DFT results

r2SCAN+U predicts that Li1 O4 Re1 in #216 has a volume per atom of 25.0 Å^3/atom. Experiment gives Li1 O4 Re1 (P-1) a volume of 14.47 Å³/atom (diffraction).
DFT-HSE06 predicts that Li1 Lu1 S2 in #166 has a volume per atom of 19.5 Å^3/atom.
DFT-r2SCAN gives Al2 Co2 Fe1 Ti1 in #139 a volume per atom of 11.8 Å^3/atom.
r2SCAN+rVV10 gives Au2 Pt2 S3 in #141 a volume per atom of 20.8 Å^3/atom.
DFT-r2SCAN gives Cs5 Mn1 O4 in #2 a volume per atom of 26.4 Å^3/atom.
r2SCAN+rVV10 predicts that F6 Fe1 O1 V1 in #4 has a volume per atom of 13.5 Å^3/atom.
DFT-r2SCAN predicts that Fe4 P2 Zr1 in #136 (no spin) has a volume per atom of 11.8 Å^3/atom.
r2SCAN+U gives Bi2 Co1 Fe1 O6 in #13 a volume per atom of 14.1 Å^3/atom.